DFT results

PBEsol predicts that matlockite-type SrFCl in P4/nmm (uniaxial [100] strain of +1.5%) has a unit cell dimension c of 6.866 angstrom, a ρ of 4.049 g/cc, an average nearest-neighbor distance ⟨d$_{NN}$⟩ of 2.659 angstrom, a shortest Cl–neighbor distance in the first coordination shell of 3.038 angstrom, a largest Cl–ligand distance in the first coordination shell of 3.521 angstrom and an average lateral strain of -0.426 %. As measured, unstrained SrFCl (P4/nmm) has a = 4.126, c = 6.958 Å.

HSE03 gives CeNiAs in P6$_3$/mmc a net magnetic moment μ of 0.34 μ_B/atom.

PET-OMat-S (machine-learned potential) gives Hf2Zr3N5 in C2/m a cell volume per atom of 12.0 Å³/atom.

PBEsol predicts that nickel orthotellurate (Ni$_3$TeO$_6$) in R3 has a maximum local spin moment of 1.510 Bohr magnetons. Experiment gives Ni3TeO6 (R3) an ordered moment of 2.03 μB (for Ni, neutron powder diffraction).

PBEsol gives KLiS in P63/mmc a cell volume per atom of 22.2 Å³/atom.

RPBE gives Ga$_4$As$_3$Bi in Pmm2 (+1.5% (001) biaxial strain, out-of-plane dimension fixed) a density of states within about 0.2 eV of the Fermi energy of 0.012 states/eV per atom.

TPSS gives ordered SnS$_{0.5}$Se$_{0.5}$ in Pmc2$_1$ (remark: doubtful: it includes the strain energy of another functional's geometry) an energy per atom referenced to the Pmn21 atomic arrangement of 1.682 meV per atom.

PBEsol gives CuZr in Cm (ε$_{biax}$ = +1% in the (001) plane) a cell volume per atom of 17.0 Å³/atom.

SevenNet-l3i5 (machine-learned potential) predicts that wurtzite GaN in P63mc (+3% biaxial strain in the (0001) plane) has a strain energy of 24.58 meV per atom and a mean in-plane stress σ$_∥$ (positive = tensile) of 10.62 GPa.

r²SCAN gives InAl5N6 in Cm a unit-cell edge length a of 11.63 angstrom, a b of 3.166 angstrom, a unit cell dimension c of 7.533 angstrom, a ρ of 4.134 g/cc, an average nearest-neighbor distance ⟨d$_{NN}$⟩ of 1.904 angstrom and a β (conventional cell) of 104.8 °.

AM05 gives GeMoN$_2$F$_4$ in Amm2 (remark: doubtful) a direction-averaged hole mass m$_h$ (harmonic mean) of 3.136 m_e.

PBE predicts that Ge3Si3N8 in C2 (+1.2% uniaxial strain along [100]) has an average electron effective mass of 0.34 m_e.